Simulation summary

Within DFT-PBE, PbSiO3 (Pm-3m) is found to have a lattice constant a of 3.747 Å, a density of 8.941 g/cm³, a mean distance to the nearest neighbour of 2.029 Å, a shortest distance from Pb to its first shell of neighbours of 2.650 Å and a longest distance from Pb to its first shell of neighbours of 2.650 Å. In the lab, PbSiO3 (monoclinic, P2/c) shows a density of 6.49 g/cm³ (293 K).
Within DFT-r2SCAN, W5Mo2 (Fmmm) is found to have a lattice constant a of 3.161 Å, a lattice constant b of 4.479 Å, a lattice constant c of 31.32 Å, a density of 16.65 g/cm³, a mean distance to the nearest neighbour of 2.736 Å and a shortest distance from W to its first shell of neighbours of 2.734 Å.
eta-MgZn₂ was studied in DFT-r2SCAN, where its lattice constant a equals 5.148 Å, its lattice constant c equals 8.366 Å, its density equals 5.363 g/cm³, its mean distance to the nearest neighbour equals 2.691 Å and its shortest distance from Zn to another atom equals 2.525 Å. In the lab, it shows a = 5.223, c = 8.566 Å (C14). In the lab, MgZn2 (η', distorted Ni2In (B8_2) type, P21/m) shows a density of 4.34 g/cm³ (density from lattice constants, precipitate in Al-Zn-Mg alloy, electron diffraction).
Lu₂InGaSe₆ (P6̄m2) was studied in DFT-PBEsol, where its lattice constant a equals 4.338 Å, its lattice constant c equals 16.16 Å, its density equals 6.356 g/cm³, its mean distance to the nearest neighbour equals 2.644 Å, its shortest distance from In to its first shell of neighbours equals 2.505 Å and its longest distance from In to its first shell of neighbours equals 2.794 Å.
LaOBiS2 (P4/nmm) was studied in PBE+D3(BJ), where its lattice constant a equals 4.021 Å, its lattice constant c equals 13.92 Å, its density equals 6.317 g/cm³, its mean distance to the nearest neighbour equals 2.521 Å, its shortest distance from S to its first shell of neighbours equals 2.501 Å and its longest distance from S to its first shell of neighbours equals 2.859 Å. Experiment gives it a = 4.065, c = 13.861 Å (tetragonal layered, CeOBiS2 type, 300 K, synchrotron powder XRD).
Within DFT-PBE, Ga₂AlN₃ (Cm) (-3% (100) biaxial strain) is found to have a lattice constant a of 11.95 Å, a lattice constant b of 3.092 Å, a lattice constant c of 7.342 Å, a density of 5.267 g/cm³, a mean distance to the nearest neighbour of 1.904 Å and a shortest distance from N to its first shell of neighbours of 1.881 Å.
Within DFT-PBEsol, CaZrMn₂Co₂ (Imm2) (+2% (001) biaxial strain) is found to have a lattice constant a of 5.079 Å, a lattice constant b of 5.160 Å, a lattice constant c of 6.699 Å, a density of 6.792 g/cm³, a mean distance to the nearest neighbour of 2.561 Å and a shortest distance from Zr to its first shell of neighbours of 2.761 Å.
Au₄PbGeP₄ (Amm2) (+2.25% (010) biaxial strain) was studied in DFT-PBE, where its lattice constant a equals 11.47 Å, its lattice constant b equals 3.206 Å, its lattice constant c equals 11.72 Å, its density equals 9.178 g/cm³, its mean distance to the nearest neighbour equals 2.410 Å and its shortest distance from P to its first shell of neighbours equals 2.217 Å.